When D022 niobium trialuminide is calculated with DFT-HSE06, the formation energy from the elements is -0.5 eV atom⁻¹.
We ran revPBE on Heusler Ni₂VSn and found that its formation energy from the elements is -0.1 eV atom⁻¹.
We ran PBE+D3 on A15 Ti₃Ir and found that its formation energy from the elements is -0.6 eV atom⁻¹.
When Gd₄GaSbS₉ [Aea2, orthorhombic] is calculated with r2SCAN+D4, the formation energy from the elements is -1.8 eV atom⁻¹.
We ran revTPSS on Cr₂₃C₆ [Fm3̄m, cubic] and found that its formation energy from the elements is -0.1 eV atom⁻¹. In experiments on Cr23C6 (Fm-3m), the formation enthalpy is -328.4 kJ/mol (cubic, 298 K).
When half-Heusler yttrium platinum antimonide is calculated with optB86b-vdW, the formation energy from the elements is -1.2 eV atom⁻¹.
We ran LAK on Ba₂V₄Te₃O₁₈ [C2/c, monoclinic] and found that its formation energy from the elements is -2.3 eV atom⁻¹.
When barium chromate(V) [R3̄m, rhombohedral] is calculated with HSE06+D3, the formation energy from the elements is -2.6 eV atom⁻¹.
We ran optB88-vdW on roquesite (copper indium sulfide) and found that its formation energy from the elements is -0.5 eV atom⁻¹. As measured, CuInS2 (I-42d) has a formation enthalpy of -221.7 kJ/mol.
We ran rev-vdW-DF2 on palladosilicide (palladium silicide) and found that its formation energy from the elements is -0.7 eV atom⁻¹. Experiment gives it a formation enthalpy of -240 kJ/mol (298 K).
When Lu₅In₃ [P6₃/mcm, hexagonal] is calculated with vdW-DF-cx, the formation energy from the elements is -0.4 eV atom⁻¹.
When delta-YH2 [Fm-3m] is calculated with DFT-HSE06, the formation energy from the elements is -0.8 eV atom⁻¹. In experiments on YH2 (Fm-3m), the formation enthalpy is -54 kcal/mol (298.15 K).